Experiment gives TlF (Pma2) a volume of 21.63 Å³/atom (diffraction). According to r²SCAN+rVV10, TlF (thallous fluoride) (P2_13, No. 198) has a volume of 20.4 Å³ per atom.

According to r²SCAN+rVV10, Ag1 F5 Li2 (C2/c, No. 15) has a volume of 11.4 Å³ per atom.

At the r²SCAN+rVV10 level, Ga1 Hf1 S3 (P3m1, No. 156) shows a volume of 22.2 Å³ per atom.

According to r²SCAN, Ba4 Cu3 O9 Sn1 (Pm-3n, No. 223) has a volume of 14.9 Å³ per atom.

At the r²SCAN+U level, Co2UO6 (P-31m) shows a volume of 10.4 Å³ per atom.

Experiment gives Hf3N4 (I-43d) a volume of 10.75 Å³/atom (diffraction). According to PBE, Hf3N4 (P-43m) has a volume of 16.8 Å³ per atom.

According to r²SCAN+rVV10, Cd1 Se2 Sr1 (R3m, No. 160) has a volume of 34.2 Å³ per atom.

According to r²SCAN+rVV10, Cr1 I6 Li1 Rb2 (P-3m1, No. 164) has a volume of 37.2 Å³ per atom.

Experiment gives Cs1 Cu1 Se3 Zr1 (Cmcm) a volume of 26.32 Å³/atom (153 K, diffraction). According to r²SCAN+rVV10, Cs1 Cu1 Se3 Zr1 (Cmcm, No. 63) has a volume of 26.4 Å³ per atom.

According to r²SCAN+rVV10, Ag1 Au1 Cl2 (P4_122, No. 91) has a volume of 24.6 Å³ per atom.

According to r²SCAN, Br1 Co1 I1 (Cc, No. 9) has a volume of 34.3 Å³ per atom.

At the r²SCAN+rVV10 level, Ba3 Ta1 Te5 (P-62m, No. 189) shows a volume of 33.2 Å³ per atom.

Experiment gives PtBi2 (Pa-3) a volume of 25.09 Å³/atom (diffraction). At the r²SCAN+rVV10 level, PtBi2 (C2/m) shows a volume of 25.5 Å³ per atom.

According to r²SCAN+U, Cu1 Ni1 O2 (I4_1/amd, No. 141) has a volume of 9.2 Å³ per atom.

According to r²SCAN+U, F5 Fe1 Mn1 (C2/c, No. 15) has a volume of 13.2 Å³ per atom.

According to r²SCAN+rVV10, F37 K35 (P-1, No. 2) has a volume of 18.4 Å³ per atom.

At the r²SCAN+U level, Fe1 O6 Si2 Sr1 (Cmcm, No. 63) shows a volume of 14.6 Å³ per atom.

At the r²SCAN+rVV10 level, K1 Nb1 O6 Pb1 Tc1 (P4mm, No. 99) shows a volume of 12.6 Å³ per atom.

At the PBE level, Be1 F6 Mg1 Na2 (Fm-3m, No. 225) shows a volume of 10.6 Å³ per atom.

According to r²SCAN, Mn2CoPdN (P4/mmm) has a volume of 12.1 Å³ per atom.

At the r²SCAN+rVV10 level, BeGeF4 (P-1) shows a volume of 12.8 Å³ per atom.

At the r²SCAN level, Au3 H4 P3 (C2/c, No. 15) shows a volume of 22.3 Å³ per atom.

According to r²SCAN, TaBe2C2 (I4/mmm) has a volume of 8.1 Å³ per atom.

According to r²SCAN, Ir1 P1 Ti1 (P-62m, No. 189) has a volume of 13.9 Å³ per atom.